Calculated properties

crystal & symmetry & case & experimental value & method & remark & result \\
\hline
Li6SiCrO8 & Pm & - & - & PET-OMAD-S (machine-learned potential) & - & bulk modulus 63 GPa \\
ordered Ta$_{0.5}$Nb$_{0.5}$C & P$\bar{6}$m2 & - & - & vdW-DF-C09 & doubtful: it includes the strain energy of another functional's geometry & formation energy -0.28 eV/atom \\
ordered Ba$_{0.5}$Sr$_{0.5}$HfO$_{3}$ & Fm$\bar{3}$m & - & - & PBEsol & - & volume 14.1 Å³/atom \\
SSeTeZn$_3$ & Imm2, No. 44 & - & - & Stillinger-Weber (force field) & - & volume 23.8 Å³/atom \\
ordered Ge$_{0.8125}$Si$_{0.1875}$ & P3m1 & - & - & PBE & doubtful: it includes the strain energy of another functional's geometry & formation energy 0.03 eV/atom \\
VTaK$_{2}$O$_{6}$ & Amm2 & - & - & LDA & - & calculated band gap 1.88 eV \\
Al$_{3}$Sc$_{2}$YN$_{6}$ & C2/m & - & - & PBEsol & doubtful & volume 10.6 Å³/atom \\
SnPdCuAg & R3m & external pressure of 3 GPa & - & PBEsol & - & volume 15.6 Å³/atom \\
α-tellurium(IV) oxide & - & under uniaxial strain of -1.2% in the [110] direction & unstrained TeO2 (P41212): band gap 3.58 eV (powder, 295 K, diffuse reflectance) & HSE06@PBE & - & calculated band gap 3.96 eV \\
ordered Hg$_{0.5}$Zn$_{0.5}$S$_{0.5}$Se$_{0.5}$ & P3m1 & +1.6% biaxial strain parallel to (0001) & - & PBEsol & without LO-TO splitting & highest zone-center phonon 304 cm-1 \\
tetragonal lead(II) titanate & - & +2% biaxial strain parallel to (110) & - & LDA & - & calculated band gap 1.90 eV \\
β-moly disilicide & - & - & MoSi2 (tetragonal, I4/mmm): bulk modulus 188.7 GPa (298 K, about 95% dense, 5.966 g/cc) & PBE & - & bulk modulus 207 GPa \\
Y$_{2}$CH$_{2}$ & I$\bar{4}$m2 & - & - & PBE0 & - & calculated smallest direct gap 2.689 eV \\
InSc$_{2}$N$_{3}$ & Immm & under uniaxial strain of -1.2% in the [100] direction & - & PBE & - & lattice constant a 3.211 Å; lattice constant b 4.602 Å; lattice constant c 9.684 Å; density 5.727 g/cm³; mean distance to the nearest neighbour 2.237 Å; shortest distance from In to its first shell of neighbours 2.301 Å \\
zincite (zinc monoxide) & - & +5.4% shear deformation between [0001] and [11$\bar{2}$0] & unstrained ZnO (P63mc): band gap 3.37 eV (300 K) & GW (G0W0@PBE) & - & calculated smallest direct gap 1.577 eV \\
Li$_{2}$MgSiS$_{4}$ & Pmn2$_{1}$ & - & - & PET-OMat-S (machine-learned potential) & - & bulk modulus 41 GPa \\
MnFeIrNi5 & Pmm2 & - & - & BLYP & doubtful: it includes the strain energy of another functional's geometry & formation energy -0.03 eV/atom \\
Ge$_{2}$BiSbTeSe$_{4}$ & Cm & -2.4% biaxial strain parallel to (100) & - & PBE & - & longest distance from Ge to its first shell of neighbours 2.923 Å; strain normal to the (100) plane 1.897 % \\
Zn2SeTe & P3m1 & -3.6% uniaxial strain along [0001], other dimensions held & - & r2SCAN & - & hole mass (harmonic mean over directions) 0.322 m_e; energy relative to the unstrained cell 12.54 meV/atom; uniaxial stress, positive in tension -4.356 GPa \\
MnZr$_{3}$Hf$_{4}$ & Pmm2 & - & - & MACE-MPA-0 (machine-learned potential) & - & volume 21.7 Å³/atom \\
RuCo2IrSi8 & R3m & - & - & PET-OMat-S (machine-learned potential) & - & shear modulus (Hill average) 49.15 GPa; Young's modulus (Hill average) 133.3 GPa; elastic constant C11 208.4 GPa; elastic constant C12 106.5 GPa; elastic constant C13 132.0 GPa; elastic constant C33 238.8 GPa \\
Zr$_{2}$HfGeO$_{8}$ & C222 & - & - & PBE & - & formation energy -2.92 eV/atom \\
Nb$_{2}$Zr$_{2}$HfC$_{2}$N$_{3}$ & Imm2 & under uniaxial strain of +2.4% in the [100] direction & - & PBE & - & density of states within about 0.2 eV of the Fermi level 0.325 states/eV per atom \\
In5Ga3Te8 & C2 & +1.6% biaxial strain in the (100) plane, other dimensions held & - & PBEsol & - & energy relative to the unstrained cell 2.413 meV/atom; mean in-plane stress, positive in tension 0.959 GPa \\